r2SCAN+D4 run on LuOBr in R-3m finished: volume per atom = 19.9 A^3/atom; vs expt.: LuOBr (P4/nmm): volume 19.73 Å³/atom (293 K, diffraction)